{"compound": "AlZnMg6", "space_group": "Pm-3", "method": "HSE", "heat of formation [eV atom⁻¹]": 0.01}
{"compound": "ZnAuY2Si2", "space_group": "P-6m2", "method": "r²SCAN", "heat of formation [eV atom⁻¹]": -0.81}
{"compound": "Bi2O2Se", "space_group": "I4/mmm", "method": "GGA-PBEsol", "heat of formation [eV atom⁻¹]": -1.05, "experiment": "formation enthalpy = -437.7 kJ/mol, or -0.9072 eV/atom (298 K, temperature dependence of measured decomposition pressure)"}
{"compound": "PtCoSi4", "space_group": "P4/mmm", "method": "BLYP", "heat of formation [eV atom⁻¹]": -0.23}